Computed values

With DFT (PBEsol), we obtain for UAg2Si2 (I4/mmm) a cell volume per atom of 17.6 Å³/atom.

With SCAN+rVV10, we obtain for monoclinic C26H20N2O4Se4 (C2/c, #15) (keeping the C26H20N2O4S4 lattice) a theoretical band gap E_g of 1.01 eV.

As measured, PdZr (Cm) has a formation enthalpy of -0.6353 eV/atom (high-temperature mixing calorimetry at 1400 K). With r2SCAN meta-GGA, we obtain for tetragonal PdZr (P4/nmm, #129) a ΔE_f of -0.62 eV atom⁻¹.

With DFT (PBEsol), we obtain for tetragonal WTa8 (I4/mmm, #139) (applied [100]–[001] shear of +3.6%) a density of states N(E) averaged over approximately E_F ± 0.2 eV of 1.193 states/eV per atom, a strain energy of 5.803 meV/atom and a shearing stress (τ) of 2.864 GPa.

Measurements on InN (wurtzite, P63mc) find a bulk modulus of 125 GPa (X-ray diffraction). Calculations on tetragonal InN (P4_2/mnm, #136) with r2SCAN meta-GGA yield a K_0 of 130 GPa.

Calculations on orthorhombic Co2RuGeSi2 (Amm2, #38) (+1% axial strain in the [001] direction) with DFT (PBEsol) yield a cell length a of 2.848 Å, a cell parameter along the b axis of 4.024 Å, a c of 12.24 Å, a crystallographic density D_x of 8.231 g/cm³, an average nearest-neighbor distance ⟨d_NN⟩ of 2.449 Å and a min. Si–1NN distance of 2.417 Å.

With GW (G₀W₀@PBE), we obtain for Sc2RuIr (Fm-3m) a theoretical band gap E_g of 0.00 eV.

Calculations on trigonal Al2TiLa3O9 (P-3m1, #164) ((11-20) in-plane biaxial strain of +3%) with r2SCAN meta-GGA yield an out-of-plane strain normal to (11-20) of -2.377 %.